- Be (space group P63/mmc): OFR2 C33 385 GPa, C44 167 GPa, C66 144 GPa [measured: C33 = 356.7 GPa (single crystal, 300 K), C44 = 163 GPa (hcp, 298 K), C66 = 136 GPa (single crystal)]
- filled skutterudite PrFe₄P₁₂: HSE06+D3 (remark: 4f moments left out) site-resolved spin magnetic moment of Fe 0.09 μB
- C15 HfCo₂ (space group #227): HSE06, corrected for spin-orbit coupling heat of formation -0.2 eV atom⁻¹ [measured: formation enthalpy = -118 kJ/mol (by direct synthesis calorimetry)]
- barium magnesium tantalate (Ba₃MgTa₂O₉) (space group #164), at the r²SCAN equilibrium geometry: LC-ωPBE calculated direct gap Eg^dir 10.48 eV
- beta-sodium borohydride (space group #137): r²SCAN+rVV10 atomisation energy per atom 3.19 eV atom⁻¹
- Heusler Mn₂VAl: r²SCANh lattice constant a 6.141 Å [measured: a = 5.875 Å (L21)]
- chalcopyrite CuGaSe2 (space group I-42d): r2SCAN isotropic shear modulus 32.3 GPa, aggregate Young's modulus 83.9 GPa, isotropic Poisson's ratio 0.300, C11 96.5 GPa, C12 55.8 GPa, C13 56.6 GPa
- tistarite (titanium(III) oxide): PBE0 bulk modulus K 204 GPa [measured: bulk modulus = 206.1 GPa (α-Al2O3 type, 300 K, isothermal, Hill average of single-crystal constants, ultrasonic pulse)]